Calculated properties

1. InGa2AlSb4 in Cm, at 1.5 GPa: GGA-PBEsol volume 29 Å³/atom
2. Nb3MoS7Se in P3m1, +0.5% biaxial strain in the (0001) plane: DFT-LDA energy relative to the unstrained cell 0.707 meV/atom, mean in-plane stress, positive in tension 1.229 GPa
3. Si3Sn in P3m1: CHGNet 0.3.0 (machine-learned potential) lowest optical phonon at the zone centre (negative if imaginary) 48.69 cm⁻¹
4. GeS4Sb2 in I-4m2, at 3 GPa: GGA-PBE volume 23 Å³/atom
5. 4H-Ge, -1% biaxial strain in the (0001) plane: r²SCAN (remark: without LO-TO splitting) top optical phonon 307 cm-1; vs observed: Ge (Fd-3m): highest zone-centre phonon 300 cm⁻¹ (at room temperature, by Raman spectroscopy, on intrinsic Ge)
6. AlCu2InO4 in P-3m1: GW (G₀W₀@PBE) computed band gap 1.7 eV
7. HfTiSi2 in Pmc21, -1.2% uniaxial strain along [100]: r²SCAN computed band gap 0.0 eV
8. Nb2SeTe3, isolated sheet: HSEsol (remark: doubtful: this k-mesh is coarse for a metal) work function 4.9 eV
9. Ge5SiN8 in R-3m: HSE06@PBE computed band gap 3.3 eV
10. HfN2Zr in P3m1: PET-OMat-S (machine-learned potential) shear modulus (Hill average) 141.1 GPa, Young's modulus (Hill average) 353.1 GPa, elastic constant C11 450.1 GPa, elastic constant C12 142.3 GPa, elastic constant C13 116.2 GPa, elastic constant C33 479.0 GPa
11. CuAu-ordered InGaSb2 in P-4m2: r²SCAN energy of formation -0.2 eV/atom
12. H3TeCCl3 in P2_1/c, -1% uniaxial strain along [010]: r²SCAN+D3(BJ) longest distance from Cl to its first shell of neighbours 2.995 Å, mean transverse strain 0.344 %
13. rhombohedral KNbO3: DFT-LDA computed band gap 1.9 eV
14. PdSe4Zr in P2/m, -1.2% uniaxial strain along [001]: rev-vdW-DF2 longest distance from Se to its first shell of neighbours 2.696 Å, mean transverse strain 0.369 %
15. orthorhombic BaBr2, at 2 GPa: GGA-PBEsol lattice constant a 7.953 Å, lattice constant b 4.802 Å, lattice constant c 9.691 Å, density 5.333 g/cm³, mean distance to the nearest neighbour 3.185 Å, shortest distance from Ba to its first shell of neighbours 3.122 Å; vs observed: BaBr2 (C23, Pnma) at ambient pressure: density 4.781 g/cm³; BaBr2 (Pnma): a = 8.276, b = 4.956, c = 9.919 Å (quoted from Brackett et al., on the paper's own axes)
16. MoReS3Se in P3m1, -3% uniaxial strain along [1-100]: PBE+D3(BJ) density of states within about 0.2 eV of the Fermi level 0.351 states/eV per atom, energy relative to the unstrained cell 9.504 meV/atom, uniaxial stress, positive in tension -5.960 GPa